We ran PBEsol on Ba1 Fe2 S4 (P6322) (under uniaxial strain of -1% in the [11-20] direction) and found that its atomic volume is 24 Å^3/atom. We ran PBEsol on Ga3 N8 V3 (P-6) (-2% (0001) biaxial strain) and found that its atomic volume is 13 Å^3/atom. We ran EAM (force field) on Al6 Ta1 Ti2 (C222) (at 20 GPa) and found that its atomic volume is 15 Å^3/atom. We ran PET-OMat-S (machine-learned potential) on Ag2 Cu3 Ni1 Sn2 (Pm) (-1.5% (100) biaxial strain) and found that its atomic volume is 16 Å^3/atom. When Hf8Al4CN3 (P-3m1) (+4.5% biaxial strain in the (0001) plane) is calculated with PBEsol, the atomic volume is 17 Å^3/atom. We ran PBE on Ag2 Cu1 Ni3 Sn2 (Pmm2) and found that its atomic volume is 15 Å^3/atom. When H2 Na2 O1 Te1 (Pm) (under uniaxial strain of -3% in the [010] direction) is calculated with MACE-MPA-0 (machine-learned potential), the atomic volume is 18 Å^3/atom. We ran PBEsol on Al1 C1 Ta2 (R-3m) and found that its atomic volume is 14 Å^3/atom. Experiment gives CuGaSe2 (I-42d) a volume of 21.76 Å³/atom (293 K, diffraction). We ran MACE-MPA-0 (machine-learned potential) on CuGaSe2 (P63/mmc) and found that its atomic volume is 23 Å^3/atom. When Ag2 In1 Sb1 (Pmma) is calculated with PBE, the atomic volume is 24 Å^3/atom. In the lab, unstrained NiAl (Pm-3m) shows a volume of 11.96 Å³/atom (diffraction). We ran LDA on CsCl-type NiAl (under uniaxial strain of -2% in the [111] direction) and found that its atomic volume is 11 Å^3/atom. In the lab, Cu (Fm-3m) shows a volume of 11.49 Å³/atom (180 K, diffraction). We ran PBE on Cu (Fm-3m) and found that its atomic volume is 12 Å^3/atom. When AlGaAs2 (Cm) is calculated with LDA, the atomic volume is 22 Å^3/atom. When Nb1 Se3 Te5 W3 (Pm) is calculated with r2SCAN+D3(BJ), the atomic volume is 24 Å^3/atom. We ran SevenNet-l3i5 (machine-learned potential) on Ir3 O8 Ta1 (Cmmm) (under uniaxial strain of -1.5% in the [001] direction) and found that its atomic volume is 11 Å^3/atom. We ran PET-OMAD-S (machine-learned potential) on CdZn3S2Se2 (P3m1) and found that its atomic volume is 22 Å^3/atom. We ran PBE on Ti5Al2C3 (R-3m) (+1% uniaxial strain along [0001]) and found that its atomic volume is 13 Å^3/atom. When Mo1 N3 Ti2 (I4/mmm) (at 16 GPa) is calculated with PET-MAD-S 1.6 (machine-learned potential), the atomic volume is 9 Å^3/atom. When HfSSe (R3m) is calculated with PET-OMat-S+D3(BJ) (machine-learned potential), the atomic volume is 23 Å^3/atom. We ran PET-OMAD-S (machine-learned potential) on Cu1 O8 Rh4 Zn1 (F-43m) and found that its atomic volume is 11 Å^3/atom. Experiment gives unstrained Mn1 Te1 (Fm-3m) a volume of 26.73 Å³/atom (diffraction). When Mn1 Te1 (P63/mmc) (+2.4% (0001) biaxial strain) is calculated with PBE (remark: doubtful: it relaxed to a cell whose proportions differ from the given one's by over 8%), the atomic volume is 24 Å^3/atom. When ScCdInO4 (R3m) (at 2.5 GPa) is calculated with r2SCAN, the atomic volume is 14 Å^3/atom. When Cd1 O3 Sn2 (C2/m) is calculated with r2SCAN+D3(BJ)-ATM, the atomic volume is 17 Å^3/atom. When BaSrCoNiO5 (Pmmm) (at 8 GPa) is calculated with PBE+U, the atomic volume is 12 Å^3/atom.